First-principles data

[GGA-PBEsol] Ta2Mo3C2N3 [P-6m2]: resistivity at 300 K = 30 μΩ cm
[r²SCAN] CaNiCuSi2 [I-4m2]: resistivity at 300 K = 13 μΩ cm
[r²SCAN] Ni2LuB2C [I4/mmm], under uniaxial strain of +0.5% in the [001] direction: resistivity at 300 K = 47 μΩ cm [lab value: unstrained Ni2LuB2C (I4/mmm): resistivity = 47 μΩ cm (single crystal, 300 K)]
[r²SCAN] Mo5Ta3 [C2]: resistivity at 300 K = 7 μΩ cm
[r²SCAN] AlGaNi2 [P63/mmc]: resistivity at 300 K = 7 μΩ cm
[r²SCAN] Rh2MgSrGe2 [P-3m1]: resistivity at 300 K = 21 μΩ cm
[r²SCAN] TaZnGaAl [I-4m2]: resistivity at 300 K = 15 μΩ cm
[r²SCAN] Mo2WNb [P4/mmm]: resistivity at 300 K = 4 μΩ cm
[GGA-PBEsol] ZrHf3CN3 [P3m1]: resistivity at 300 K = 19 μΩ cm
[GGA-PBEsol] VNb5CN5 [P3m1]: resistivity at 300 K = 24 μΩ cm
[GGA-PBEsol] MoVSi [Ima2], in the unit cell of TiMoSi: resistivity at 300 K = 68 μΩ cm
[GGA-PBEsol] Sc2Ge [P4/nmm]: resistivity at 300 K = 61 μΩ cm
[GGA-PBEsol] Rh3Sc2Ge [R-3m]: resistivity at 300 K = 41 μΩ cm
[GGA-PBEsol] Ti4C3N [Cmmm]: resistivity at 300 K = 13 μΩ cm
[GGA-PBEsol] Ga2AuZnBa [Imm2], in the unit cell of BaMgAuGa2: resistivity at 300 K = 39 μΩ cm
[GGA-PBEsol] ZnPtSn [F-43m], on the lattice of MgPtSn: resistivity at 300 K = 10 μΩ cm